First-principles data

Within PET-MAD-S 1.6 (machine-learned potential), ordered LaCl$_{1.5}$I$_{1.5}$ in P$\bar{6}$ (remark: without LO-TO splitting) is found to have a top optical phonon of 232 cm⁻¹.

Within HSE06 hybrid DFT, K2YBiSe3S in Pm is found to have an energy of formation of -1.4 eV per atom.

Within DFT (PBEsol), ordered In$_{0.8}$Al$_{0.2}$Sb$_{0.6}$P$_{0.4}$ in Cm (-0.5% biaxial strain in the (001) plane) is found to have a volume of 29 Å³ per atom.

Sc$_2$SrSnO$_6$ in R3 was studied in DFT-LDA, where its theoretical band gap equals 3.2 eV.

SrRu$_2$O$_6$ in P$\bar{3}$1m was studied in DFT (PBEsol) (remark: without LO-TO splitting), where its top optical phonon equals 652 cm⁻¹. In experiments on it, the highest zone-centre phonon is 632.5 cm⁻¹ (layered hexagonal, Ru honeycomb, powder, 300 K, polarized Raman).

CaCuTeF in P4/nmm was studied in PBEsol+D3(BJ), where its volume equals 17 Å³ per atom.

Within HSEsol, LiSr$_2$AgO$_4$ in P4/mmm (+1.5% uniaxial strain along [001]) is found to have a theoretical smallest direct gap of 2.511 eV, an energy relative to the unstrained cell of 1.569 meV/atom and a uniaxial stress, positive in tension of 2.494 GPa.

Within DFT-LDA, ordered ZrAs$_{0.5}$P$_{0.5}$ in R3m is found to have a theoretical band gap of 0.0 eV.

Within r2SCAN+D3(BJ), BiSbSTeSe in Cm is found to have a volume of 29 Å³ per atom.

Within HSE06+BSE, Ruddlesden-Popper Ba2ZrO4 in I4/mmm is found to have a refractive index at 589 nm with excitons of 2.161.

Within DFT-LDA, ordered Hg$_{0.4}$Zn$_{0.6}$S$_{0.2}$Te$_{0.8}$ in R3m is found to have a volume of 28 Å³ per atom.

Zr$_5$Ru in Cmmm was studied in r2SCAN+SOC, where its energy of formation equals -0.2 eV per atom.